First-principles data

- calcium zinc platinum germanide CaZnPtGe2 (I-4m2): r²SCAN+SOC cell volume per atom 19 Å³/atom
- potassium lithium silver selenide K4LiAg3Se4 (I-42m): vdW-DF cell volume per atom 28 Å³/atom
- Co2PtNi4 (Imm2): EAM (force field) cell volume per atom 11 Å³/atom
- yttrium aluminum oxide YAlO3 (Imma): MACE-MPA-0 (machine-learned potential) cell volume per atom 10 Å³/atom; vs measured: YAlO3 (P63/mmc): volume 12.34 Å³/atom (diffraction)
- Ge6Si5C (Cm): PBEsol cell volume per atom 20 Å³/atom
- zirconium titanium silicide ZrTiSi (P4/nmm): PBEsol cell volume per atom 17 Å³/atom
- intermetallic Zr2Ru2Ir3Rh (Fmmm): PBEsol cell volume per atom 15 Å³/atom
- intermetallic Ti3Pt2Ni (P21/m): PBEsol cell volume per atom 15 Å³/atom
- InAlPSb (Cc): PBEsol cell volume per atom 27 Å³/atom
- BeZn2CdSeTe3 (Cm): PET-OMAD-S (machine-learned potential) cell volume per atom 26 Å³/atom
- cesium indium bromide CsInBr2 (C2/c): r²SCAN cell volume per atom 42 Å³/atom
- Cu3AgBr2Cl6 (Cm): rev-vdW-DF2 cell volume per atom 23 Å³/atom
- Cs2BrClF12 (R-3): PBEsol cell volume per atom 18 Å³/atom
- BaY2Ag3 (P4/mmm): PBEsol cell volume per atom 26 Å³/atom
- Sc3BiSe4S2 (P21/m): PET-OMat-S (machine-learned potential) cell volume per atom 23 Å³/atom
- intermetallic BaCuGa2 (Cmcm): r²SCAN cell volume per atom 23 Å³/atom
- Al3GaSbAs3 (R3m): LDA cell volume per atom 24 Å³/atom
- BaCaZn (C2/m): PET-MAD-S 1.6 (machine-learned potential) cell volume per atom 38 Å³/atom
- Cs4Mg2Pb2As3P (Fmm2): PBEsol cell volume per atom 33 Å³/atom
- Ti3RePd10Cu2 (Pmmm): SevenNet-l3i5 (machine-learned potential) cell volume per atom 15 Å³/atom
- Ta3Sn (Pm-3n): PBEsol cell volume per atom 18 Å³/atom; vs measured: volume 18.36 Å³/atom (diffraction)
- indium aluminum arsenide InAl5As6 (C2): PET-OMAD-S (machine-learned potential) cell volume per atom 24 Å³/atom
- zirconium palladium hydride Zr2PdH2 (I4/mmm): PBEsol cell volume per atom 13 Å³/atom
- TiReMoS3Se3 (Cm): LDA cell volume per atom 18 Å³/atom
- Mg2CdZnTe4 (Cm): MACE-MPA-0 (machine-learned potential) cell volume per atom 34 Å³/atom
- intermetallic RhPt (R-3m): PET-MAD-S 1.6 (machine-learned potential) cell volume per atom 15 Å³/atom
- Pd5SnSe2 (I4/mmm): BEEF-vdW cell volume per atom 20 Å³/atom
- intermetallic Eu2IrPt3 (R-3m): r²SCAN cell volume per atom 19 Å³/atom
- HfTiSnSe2S4 (Cm): rev-vdW-DF2 cell volume per atom 23 Å³/atom
- intermetallic NiPt5Al2 (I4/mmm): PBEsol cell volume per atom 14 Å³/atom
- BeMg3S4 (I-42m): PBEsol (remark: doubtful: it relaxed to a cell whose proportions differ from the given one's by over 8%) cell volume per atom 20 Å³/atom
- intermetallic WMo (P4/nmm): MACE-MPA-0 (machine-learned potential) cell volume per atom 16 Å³/atom